| Compound | Symmetry | System | Method | Calculated Eg [eV] | experimental value |
|---|---|---|---|---|---|
| Sc2Zr2Se3S3 | Pm | - | HSE06 | 0.00 | - |
| MnNi4Ge(100) surface | #12 | 7.5 Å thin film | r2SCAN | 0.00 | - |
| Y8C3N | R-3m | - | HSE12s | 0.00 | - |
| AlB7Sb8 | Imm2 | - | HSE06 | 0.91 | - |
| Y3Te2Se | #139 | - | HSE06 | 0.00 | - |
| Sr2MgZn | #123 | - | PBEsol | 0.00 | - |
| RbNaO | #129 | - | HSE06 | 3.60 | - |
| CoNiCu4(11-20) surface | #156 | 7.5 Å thin film | HSE06 | 0.00 | - |
| Cs2PdTe2(010) surface | #71 | 8.2 Å thin film | HSE06 | 1.70 | - |
| MnReAl | #107 | - | HSE06 | 0.00 | - |
| SnHg3Se4 | Pmn21 | (110) surface, 11.4 Å film | HSE06 | 1.48 | - |
| Mg3Hg2Se5(100) surface | #119 | 8.5 Å thin film | HSE06 | 1.95 | - |
| BaMg2Ga6(100) surface | #71 | 6.5 Å thin film | HSE06 | 0.00 | - |
| Hf4N | Cmmm | - | N12-SX | 0.00 | - |
| BaCaAg2Te2F2 | #99 | - | DD-r²SCANH | 2.55 | - |
| Pb6HfO8 | #225 | - | M06-HF | 6.75 | - |
| K2LiRhH6 | #225 | - | HSE06 | 4.00 | - |
| BaCa2Sn | #63 | - | rev-vdW-DF2 | 0.00 | - |
| TaNbN2(100) surface | #44 | 8.7 Å thin film | HSE06 | 0.00 | - |
| HfSn2GeO8 | #71 | - | PBEsol | 1.43 | - |
| Cd2CuP2O8 | #2 | - | rVV10+U+SOC | 2.11 | - |
| NaCuBrI(11-20) surface | #156 | 10.8 Å thin film | r2SCAN | 2.29 | - |
| Sr2Zn3O5 | - | slab model of the (010) surface, about 8 Å thick, orientation given in the ordered crystal's axes, with mercury in place of the outermost zinc | LDA | 0.66 | - |
| YNbO4 | I41/amd | - | HSE06 | 5.77 | YNbO4 (C2/c): band gap = 4.4 eV (transmittance) |
| BaTeS3(001) surface | #62 | 16.5 Å thin film | SG4 | 1.91 | - |
| CaRhSi(100) surface | #129 | 10.2 Å thin film | HSE06 | 0.00 | - |
| vanadium aluminum carbide (V2AlC) | - | slab model of the (11-20) surface, about 7 Å thick, orientation given in the ordered crystal's axes, with silicon in place of the outermost aluminum | PBEsol | 0.00 | - |
| CaPdAgZn | #160 | - | LDA | 0.00 | - |
| KLiCu2Cl4(001) surface | #23 | 4.0 Å thin film | HISS | 5.03 | - |
| Sn2AsTe(11-20) surface | #160 | 4.1 Å thin film | HSE06 | 0.00 | - |
| Nb2MoNi(110) surface | #123 | 6.8 Å thin film | HSE06 | 0.00 | - |
| Ti2TaWAl8 | #6 | - | r2SCAN | 0.00 | - |